First-principles data

Ac1 Ga2 H1 (space group P3m1) by DFT (r2SCAN) -> formation enthalpy -0.66 eV atom⁻¹
K1 N3 Si2 (space group Cc) by hybrid DFT (HSE06) -> formation enthalpy -0.72 eV atom⁻¹
Cd1 I3 (space group Pmmn) by r2SCAN+D4 -> formation enthalpy -0.48 eV atom⁻¹
TbGaSb2 (space group C2221) by r2SCAN+rVV10 -> formation enthalpy -0.73 eV atom⁻¹
As1 Cu1 O1 Th1 (space group P4/nmm) by DFT (r2SCAN) -> formation enthalpy -2.11 eV atom⁻¹
LiSb2Te (space group P-3m1) by DFT (r2SCAN) -> formation enthalpy -0.14 eV atom⁻¹
Bi2 Cs2 O5 (space group P4/mmm) by DFT (r2SCAN) -> formation enthalpy -1.25 eV atom⁻¹
As4 S10 (space group I-43m), treated as non-magnetic by r2SCAN+rVV10 -> formation enthalpy 0.17 eV atom⁻¹ [expt.: As2S5 (amorphous): formation enthalpy = -146 kJ/mol (298.15 K)]
PaIr2BeB (space group I4mm) by DFT (r2SCAN) -> formation enthalpy -0.74 eV atom⁻¹
Bi1 Cl1 F2 (space group Cm) by vdW-DF-cx -> formation enthalpy -1.94 eV atom⁻¹
Ge1 O6 Si2 (space group C2) by DFT (r2SCAN) -> formation enthalpy -2.59 eV atom⁻¹
Ac2 Fe1 O6 Pd1 (space group C2/m) by DFT (r2SCAN) -> formation enthalpy -2.46 eV atom⁻¹
Br3 Sb1 (space group P6_3/mmc) by r2SCAN+D4 -> formation enthalpy -0.54 eV atom⁻¹ [expt.: Br3 Sb1 (phase not stated): formation enthalpy = -259 kJ/mol (298 K)]
B4 Be1 Ni3 (space group Pmm2) by DFT (r2SCAN) -> formation enthalpy -0.12 eV atom⁻¹
Bi2 Pd1 (space group I4/mcm) by DFT (r2SCAN) -> formation enthalpy -0.13 eV atom⁻¹
Li2NiP2 (space group Immm) by DFT (r2SCAN) -> formation enthalpy -0.58 eV atom⁻¹
MgNi2Zn (space group I4/mmm) by DFT (r2SCAN) -> formation enthalpy -0.18 eV atom⁻¹
F5 Li1 Mg2 (space group C2/m) by r2SCAN+U -> formation enthalpy -3.60 eV atom⁻¹
ThAuCd (space group P-62m) by DFT (r2SCAN) -> formation enthalpy -0.58 eV atom⁻¹
Nb3 O6 Sc1 (space group Cm) by DFT (r2SCAN) -> formation enthalpy -2.73 eV atom⁻¹
Ge1 H1 Y1 (space group Cmcm) by DFT (r2SCAN) -> formation enthalpy -0.81 eV atom⁻¹
Na4Mg4Bi3Sb (space group P4mm) by r2SCAN+rVV10 -> formation enthalpy -0.55 eV atom⁻¹
Ca1 F6 Zr1 (space group P4_2/mcm) by PBE0 -> formation enthalpy -4.01 eV atom⁻¹
Ge1 Se2 Sn1 (space group Cm) by rev-vdW-DF2 -> formation enthalpy -0.35 eV atom⁻¹
Na2 Ni1 P2 (space group Cmcm) by r2SCAN+rVV10 -> formation enthalpy -0.51 eV atom⁻¹
B2 Sc1 (space group I4_1/amd) by DFT (r2SCAN) -> formation enthalpy -0.78 eV atom⁻¹ [expt.: B2 Sc1 (P6/mmm): formation enthalpy = -1.06 eV/atom (298 K, solute-solvent drop calorimetry)]
PbF2 (space group Fm-3m) by hybrid DFT (HSE06) -> formation enthalpy -2.40 eV atom⁻¹ [expt.: formation enthalpy = -161.6 kcal/mol (β, 298 K)]
Be1 Ge1 Na2 O4 (space group I-4) by DFT (r2SCAN) -> formation enthalpy -2.20 eV atom⁻¹
Al1 Zn2 (space group P6_3/mmc) by DFT (r2SCAN) -> formation enthalpy 0.05 eV atom⁻¹
Mo1 P2 (space group C2/m) by r2SCAN+rVV10 -> formation enthalpy -0.55 eV atom⁻¹
Br1 Cl1 O2 Sb2 (space group Pm) by DFT (r2SCAN) -> formation enthalpy -1.18 eV atom⁻¹
YCCl (space group C2/m) by r2SCAN+rVV10 -> formation enthalpy -1.46 eV atom⁻¹